First-principles data

HSE06@PBE gives a 2D sheet of Al2PBr an electron affinity of 4.13 eV.

PBE+rVV10L gives CuAgInGaO4 (#156) a computed band gap of 0.00 eV.

PBE gives ZrTi2N3 (#71) (under biaxial strain of -0.5% in the (010) plane) a volume of 10.4 Å³ per atom.

SevenNet-l3i5 (machine-learned potential) gives Cu2ZnSiO4 (#164) a volume of 10.9 Å³ per atom.

r2SCAN gives TiZrO4 (Cmmm) (on the lattice of HfZrO4) a hole mass (harmonic mean over directions) of 2.089 m_e.

When unstrained IrO2 (P42/mnm) is measured, the volume is 10.68 Å³/atom (diffraction). PET-OMat-S (machine-learned potential) predicts that pyrite-type IrO2 (under biaxial strain of -1% in the (111) plane) has a volume of 9.9 Å³ per atom.

PBEsol gives Ge5HfN8 (#82) (remark: doubtful) a hole mass (harmonic mean over directions) of 1.005 m_e.

r2SCAN predicts that Ag (#166) (at a pressure of 2 GPa) has a change in volume of -1.794 %.

B3LYP predicts that rock-salt MgS (Fm-3m) (+3.6% shear strain between [001] and [110]) has a computed smallest direct gap of 5.014 eV.

PBE gives NbN (#109) (under biaxial strain of -2.25% in the (001) plane) (remark: without LO-TO splitting) a top optical phonon of 584 cm⁻¹.

MACE-MPA-0 (machine-learned potential) gives HfNb2CN2 (#164) (remark: without LO-TO splitting) a top optical phonon of 515 cm⁻¹.

When LaAlO3 (perovskite, R-3c) is measured, the band gap is 5.6 eV. MS2 predicts that cubic LaAlO3 (#221) has a computed smallest direct gap of 3.827 eV.

PET-MAD-S 1.6 (machine-learned potential) predicts that Zn4Sb2S (#123) has an energy of formation of 0.06 eV per atom.

PBEsol predicts that AlNbP2Cl2 (#10) has a volume of 18.2 Å³ per atom.

PBE predicts that CsMn2P2 (#139) (under biaxial strain of -0.75% in the (110) plane) has a strain normal to the (110) plane of 0.236 %.

LDA gives SnGeSe4 (#164) (+1.2% [0001] uniaxial strain) a computed band gap of 0.00 eV.

PBE gives Ni2InBi (#31) (under biaxial strain of +4.5% in the (010) plane) a density of states within about 0.2 eV of the Fermi level of 0.610 states/eV per atom, an energy relative to the unstrained cell of 17.68 meV/atom and a mean in-plane stress, positive in tension of 3.565 GPa.

Experimentally, unstrained SiBr4 (P21/c) has a volume of 33.91 Å³/atom (147 K, diffraction). r²SCAN+D3(BJ) predicts that SiBr4 (P21/c) (+1% biaxial strain in the (100) plane) has a volume of 33.9 Å³ per atom.

LDA gives TiAl (#187) a density of states within about 0.2 eV of the Fermi level of 1.304 states/eV per atom and a mean Fermi velocity of 2.862 10⁵ m/s.

In the lab, CuGaSeTe (I-42d) shows a band gap of 1.5 eV (film, optical transmittance and reflectance). HSE06 gives CuGaSeTe (I212121) a computed band gap of 1.18 eV.

MACE-MPA-0 (machine-learned potential) predicts that SrLi9Co2 (#191) has an elastic constant C44 of 8.25 GPa, a Poisson's ratio (Hill average) of 0.223, a longitudinal speed of sound in a polycrystal of 3.570 km/s, a transverse speed of sound in a polycrystal of 2.132 km/s and an elastic Debye temperature of 261.2 K.

PW91 predicts that fluorite-type CoSi2 has a lowest optical phonon at the zone centre (negative if imaginary) of 326.3 cm⁻¹.

LDA gives CoV2RuO6 (#146) a net moment of 0.30 μB per atom.

PBE0 predicts that In3P2As (#25) (+2% (001) biaxial strain, out-of-plane dimension fixed) has a computed smallest direct gap of 1.358 eV.

PBE gives TiNbN2 (#141) a density of states within about 0.2 eV of the Fermi level of 0.470 states/eV per atom and an energy relative to the P2/m structure of 4.28 meV/atom.

PET-OMAD-S+D3(BJ) (machine-learned potential) predicts that Zn4S3Se (P3m1) has a volume of 19.4 Å³ per atom.

In the lab, CoPt (tetragonal, P4/mmm) shows a saturation moment per atom of 1.18 μB. LAK predicts that L11 CoPt has a net moment of 1.14 μB per atom.

PBEsol gives GeSc2S2Te2 (#119) a volume of 24.3 Å³ per atom.

WC gives Mn6ZnGaC2 (#123) a net moment of 0.94 μB per atom.

HSE06@PBE gives SiGeO4 (P21212) a computed smallest direct gap of 4.780 eV.

PBE predicts that GdYP2 (R-3m) has an energy of formation of -1.64 eV per atom.

PBEsol predicts that Mo2Co (#140) (at the lattice parameters of Ta2Co) has a mean distance to the nearest neighbour of 2.551 Å and a mean distance from the Mo site to its 15 nearest neighbours of 2.953 Å.